Computed values

OFR2 run on rhombohedral RhSc2V3 (#166) finished: V/N = 16 Å3/atom
r²SCAN+rVV10 run on PrMo2Si2C (P4/mmm), -1.5% biaxial strain in the (001) plane finished: V/N = 16 Å3/atom [measured: unstrained PrMo2Si2C (P4/mmm): volume 16.01 Å³/atom (295 K, diffraction)]
r²SCAN+D3(BJ)-ATM run on orthorhombic CO2 (#60), at p = 4 GPa finished: V/N = 11 Å3/atom [measured: CO2 (Pa-3) at ambient pressure: volume 14.82 Å³/atom (150 K, diffraction)]
PBEsol run on SnSi3C2Ge2 (Cm), at 6 GPa finished: V/N = 15 Å3/atom
r2SCAN run on tetragonal BeCaO2 (#122) finished: V/N = 10 Å3/atom
PBEsol run on Zr12AlGaO2 (R-3), +1.5% biaxial strain in the (0001) plane finished: V/N = 19 Å3/atom
r2SCAN run on Sc4SbTe3 (Pmm2) finished: V/N = 26 Å3/atom
PET-OMat-S (machine-learned potential) run on tetragonal Al3Cu2Ir2 (#107) finished: V/N = 13 Å3/atom
r2SCAN run on K2ZrTaC6 (Fm-3m) finished: V/N = 17 Å3/atom
SevenNet-l3i5 (machine-learned potential) run on cubic BMg2Pd6 (#225), uniaxial strain ∥ [110]: +3% finished: V/N = 15 Å3/atom
TPSS run on rhombohedral Ag2HfO6Se (#146) finished: V/N = 13 Å3/atom
PBEsol run on trigonal Bi2Zn (#164) finished: V/N = 27 Å3/atom